Crystal  Space group  Case  measured  Functional  Calculated band gap [eV]
Ba3AlO4F  #140  -  -  DD-r2SCANH  6.87
SrPdH6  R-3m  -2.25% uniaxial strain along [0001], other dimensions held  -  HSE06  2.70
Au2MnGeS4  #82  lattice parameters set to Ag2MnGeS4 values  -  r2SCAN+rVV10  0.55
BaGeSb  P-6m2  on the lattice of BaGeAs  -  HSE06  0.00
CoPt2Pd2  I4mm  on the lattice of CoPt2Ni2  -  HSE06  0.00
MgZrZn  P4/nmm  -  -  SOGGA11  0.00
NiAgCu3  Imm2  -1.5% biaxial strain in the (001) plane  -  HSE06  0.00
Rb4HCl2Br  #10  uniaxial strain ∥ [100]: +1%, transverse dimensions constant  -  GW (G0W0 from HSE06)  6.28
Zr8Pt2CuNi  #139  -  -  HISS  0.00
HfMoS3Te  P3m1  at 1 GPa  -  rVV10  0.00
CaInO2I  #12  -  -  HSE06  2.82
NbW2Mo9  Immm  +1.5% biaxial strain in the (010) plane  -  HSE06  0.00
TiWCrC3  #156  -  -  HSE06  0.00
Ca3Se2Te  #164  -  -  LDA  1.21
KMg4SbBi2  #123  ε_[001] = +1.6%, uniaxial  -  HSE06  1.25
Hf2SiO  #194  (0001) biaxial strain, ε_∥ = +1.5%, ε_⊥ = 0  -  r2SCAN+SOC  0.00
La4SeS3F4  #42  -  -  HSE06  2.45
NbAu4  #87  ε_[001] = -2.4%, uniaxial  -  HSE06  0.00
Ta7Pt  I4/mmm  -0.5% uniaxial strain along [100]  -  HSE06  0.00
Sn2Ge7Si3  #156  -  -  vdW-DF3-opt2  0.00
PH2F3  #63  -  -  optPBE-vdW  6.44
KSnSb  #156  -  KSnSb (P63mc): band gap = 0.54 eV (powder, diffuse reflectance)  M06-SX  0.69
LaNi2Ag3  P6/mmm  -  -  HSE03+SOC  0.00
Zn2CdHgS3Se  #6  (001) plane strained biaxially by +1.2%  -  evGW0@r2SCAN  1.61
W2CSi  #26  -  -  HSE06  0.00
Hf2CuGa  Fm-3m  -  -  N12-SX  0.00
In2Se5S  #1  ε_[001] = +2%, uniaxial  -  DD-r2SCANH  1.59
Al6Si5  #167  lattice parameters set to Al6Ge5 values  -  GW (G0W0 from r2SCAN)  0.87
HgGa4Sb4Te  R3m  -1% uniaxial strain along [11-20]  -  PBEsol  0.00
SrNbNO2  I4cm  -  SrNbNO2 (alloy, I4/mcm): band gap = 1.9 eV (optical absorption edge)  MGGAC  1.92
Cd4MgZnSe5Te  #8  (001) biaxial strain, ε_∥ = -3%, ε_⊥ = 0  -  LDA  0.64
AgMg2GaSe4  I-42m  -  -  revM11  6.97